Calculations on AlFeO6Sc2 (space group R3, #146) with PET-OMat-S (machine-learned potential) yield a lowest optical phonon at the zone centre (negative if imaginary) of 196.2 cm⁻¹.
Calculations on MgZn2-type Mn2Th with r²SCAN yield a density of states within about 0.4 eV of the Fermi level of 1.055 states/eV per atom, a spin polarisation near the Fermi level of -33.70 % and a largest spin moment on one atom of 3.627 μB.
With WC, we obtain for Ag2CoCu (space group Pmm2, #25) ((001) in-plane biaxial strain of +3%) a density of states within about 0.2 eV of the Fermi level of 1.014 states/eV per atom, a spin polarisation near the Fermi level of -71.25 % and a largest spin moment on one atom of 1.640 μB.
Calculations on Ag5NiSn2 (space group Pmm2) (-1% uniaxial strain along [100]) with LDA yield a volume of 16.6 Å³/atom.
Calculations on a 2D sheet of NbS4V with r²SCAN yield a density of states within about 0.2 eV of the Fermi level of 0.835 states/eV per atom.
With GGA-PBEsol, we obtain for ScAu2 (space group Fd-3m) a density of states within about 0.2 eV of the Fermi level of 1.385 states/eV per atom.
With GGA-PBEsol, we obtain for Mn5Se8 (space group C2/m) a density of 6.501 g/cm³, a mean distance to the nearest neighbour of 2.412 Å, a lattice constant a of 10.79 Å, a lattice constant b of 7.094 Å, a lattice constant c of 6.051 Å and a β of the conventional cell of 91.00 °.
With revPBE, we obtain for cubic scandium(III) nitride ((001) in-plane biaxial strain of +2.4%) a lowest optical phonon at the zone centre (negative if imaginary) of 191.5 cm⁻¹.
Calculations on Nb2Ru2TaW (space group P4mm, #99) ((110) in-plane biaxial strain of +1.5%) with r²SCAN yield a lattice constant a of 3.190 Å, a lattice constant c of 9.668 Å, a density of 12.71 g/cm³, a mean distance to the nearest neighbour of 2.726 Å, a shortest distance from Ru to its first shell of neighbours of 2.707 Å and a longest distance from Ru to its first shell of neighbours of 3.272 Å.
Calculations on zinc metasilicate (ZnSiO3) (space group Ibam, #72) (+1.5% uniaxial deformation along [100], cell otherwise fixed) with PET-OMat-S (machine-learned potential) yield an energy relative to the unstrained cell of 1.346 meV/atom and a uniaxial stress, positive in tension of 1.982 GPa.
With GGA-PBEsol, we obtain for Cd2S3Zn (space group P3m1, #156) a volume of 22.9 Å³/atom.
Calculations on NiSn (space group Pm-3m, #221) with r²SCAN yield a calculated band gap of 0.00 eV.
With LDA, we obtain for rock-salt strontium monotelluride (space group Fm-3m, #225) a shear modulus (Hill average) of 23.45 GPa, a Young's modulus (Hill average) of 58.66 GPa, an elastic constant C11 of 95.94 GPa, an elastic constant C12 of 10.89 GPa and an elastic constant C44 of 15.38 GPa.
Calculations on HfO8V3 (space group Pm, #6) with r²SCAN yield a largest spin moment on one atom of 0.777 μB.
Calculations on ordered Al0.25Ga0.75P (space group P-43m, #215) with PBE0 yield a calculated band gap of 2.89 eV.
With MACE-MPA-0 (machine-learned potential), we obtain for ordered Ta0.5Nb0.5Co3 (space group P4/mmm, #123) (remark: without LO-TO splitting) a highest zone-center phonon frequency of 257 cm-1.
In the lab, unstrained FeS2 (Pnnm) shows a highest zone-centre phonon of 455 cm⁻¹ (Raman scattering). With GGA-PBE, we obtain for marcasite ferrous disulfide (space group Pnnm, #58) ((001) in-plane biaxial strain of +3%) (remark: without LO-TO splitting) a highest zone-center phonon frequency of 417 cm-1.
Calculations on Pd4SiGe3 (space group Pm) with r²SCAN yield a density of states within about 0.2 eV of the Fermi level of 0.238 states/eV per atom.
With LAK, we obtain for Cr2MoNbP4 (space group Pm, #6) (6 GPa) a density of states within about 0.2 eV of the Fermi level of 0.508 states/eV per atom, a spin polarisation near the Fermi level of 11.79 % and a largest spin moment on one atom of 2.955 μB.
With SevenNet-l3i5 (machine-learned potential), we obtain for PtRh (space group R-3m, #166) a volume of 15.0 Å³/atom.
With MACE-MPA-0+D3(BJ) (machine-learned potential), we obtain for BaGaLaO4 (space group I4mm, #107) (uniaxial strain ∥ [001]: -3%) an energy relative to the unstrained cell of 6.666 meV/atom and a uniaxial stress, positive in tension of -5.142 GPa.
Calculations on Mo3Ru4 (space group R-3m, #166) with PET-OMat-S (machine-learned potential) yield a shear modulus (Hill average) of 105.1 GPa, a Young's modulus (Hill average) of 278.5 GPa, an elastic constant C11 of 426.2 GPa, an elastic constant C12 of 202.8 GPa, an elastic constant C13 of 163.0 GPa and an elastic constant C33 of 485.4 GPa.
Calculations on CdTiPAs (space group R3m) (+2% biaxial strain in the (0001) plane, other dimensions held) with r²SCAN yield a calculated smallest direct gap of 1.270 eV.
Calculations on AgAuIn3 (space group C2, #5) with GGA-PBEsol yield a mean distance from the In site to its first shell of neighbours of 2.961 Å.